Crystal & Symmetry & Method & Result & measured \\
\hline
PoTe2 & P-3m1 & HSE06 & calculated direct band gap 0.77 eV & - \\
tetragonal ordered Sr$_{0.5}$Ca$_{0.5}$O & P4/mmm & HSE06 & calculated direct band gap 4.94 eV & - \\
rhombohedral CdCl$_{2}$ & R$\bar{3}$m & r2SCAN0 & calculated direct band gap 6.27 eV; density ρ 3.87 g/cm^3 & band gap 6.4 eV (single crystal, near-normal-incidence reflectance), density 4.08 g/cm³ \\
triclinic In$_{8}$Ag$_{8}$SbTe$_{7}$S$_{7}$At & P1 & HSEsol & calculated direct band gap 0.80 eV; density ρ 5.81 g/cm^3; formation energy ΔE$_{cp}$ relative to the most competing phases 55 meV per atom & - \\